DFT results

Task: estimate the HSE06 result for Li2TaNbO4 in P-6m2, #187.
Answer: calculated bandgap energy 2.2 eV

Task: estimate the r2SCAN result for Gd2Mn2O7 in Fd-3m.
Answer: calculated bandgap energy 1.5 eV

Task: estimate the HSE06 result for zincblende zinc sulphide in F-43m, #216.
Answer: calculated bandgap energy 3.3 eV
When it is measured, the band gap is 3.6 eV (sphalerite).

Q: What does r2SCAN+U give for TiTaO4 in Pc, #7?
A: The calculated bandgap energy is 1.3 eV.

Q: What does HSE06 give for SrI2·6H2O in P321, #150?
A: The calculated bandgap energy is 4.5 eV.

Task: estimate the TASK result for CdTi2O5 in Cmcm, #63.
Answer: calculated bandgap energy 3.2 eV

Q: What does HSE06 give for K4ZnSeS2 in P-1, #2?
A: The calculated bandgap energy is 3.0 eV.

Q: What does HSE06 give for GaO(OH) in Pmn21?
A: The calculated bandgap energy is 3.6 eV.
In experiments on GaO(OH) (Pnma), the band gap is 4.9 eV (nanostructure, UV-vis absorption).